DFT results

1. NaBa<sub>2</sub>BiO (P4/mmm, no. 123): r2SCAN+rVV10 energy of formation -1.70 eV per atom
2. CaAl2O4 (Fd-3m): HSE06 energy of formation -3.02 eV per atom [measured: CaAl2O4 (P21/c): formation enthalpy = -2327 kJ/mol (298 K)]
3. LuTaN2 (P-6m2): r2SCAN energy of formation -1.65 eV per atom
4. AcTe<sub>3</sub>S (P4/nmm, no. 129): vdW-DF-cx energy of formation -1.07 eV per atom
5. Na<sub>2</sub>Ca(CO<sub>3</sub>)<sub>2</sub> (P1, no. 1): PBEsol energy of formation -2.03 eV per atom
6. Li4Zn5Si3 (Pmm2): r2SCAN+rVV10 energy of formation -0.10 eV per atom
7. BaCaGa4O8 (Imm2): r2SCAN energy of formation -2.47 eV per atom
8. PbNb<sub>2</sub>CF<sub>2</sub> (P-3m1, no. 164): PBEsol energy of formation -1.39 eV per atom
9. CuNbO3 (R3c): r2SCAN energy of formation -2.11 eV per atom
10. PbTa<sub>2</sub>V<sub>2</sub>O<sub>11</sub> (Cm, no. 8): r2SCAN energy of formation -2.67 eV per atom
11. fluorite-type LaH2 (Fm-3m): r2SCAN energy of formation -0.74 eV per atom [measured: formation enthalpy = -207.5 kJ/mol]
12. Na2CrO4 (R-3): r2SCAN energy of formation -2.04 eV per atom [measured: Na2CrO4 (Cmcm): formation enthalpy = -317.6 kcal/mol, or -1.967 eV/atom (298 K)]